Compound, Space group, System, Method, Remark, Result, observed
Si2S, P21/m, -, rev-vdW-DF2, doubtful: it relaxed to a cell whose proportions differ from the given one's by over 8%, cell volume per atom 21.2 Å³ per atom, -
LaPdSi(100) slab, I41md, 8.5 Å film, r2SCAN+D3(BJ)-ATM, -, mean density of states in a window of roughly ±0.2 eV centred on EF 0.552 states/eV per atom, -
RuRh2Pt6, C2/m, "V(Ru)^0 center, 36-atom cell, from the pure elements", SCAN+rVV10, doubtful: it includes the strain energy of another functional's geometry, ΔEf 0.76 eV, -
BaCoSO, P21/m, -, BEEF-vdW, -, largest local spin magnetic moment μ_spin 2.135 μB, "BaCoSO (orthorhombic, BaZnSO type, Cmcm): ordered moment 3.017 μB (single crystal, for Co, 100 K, neutron Laue diffraction refinement)"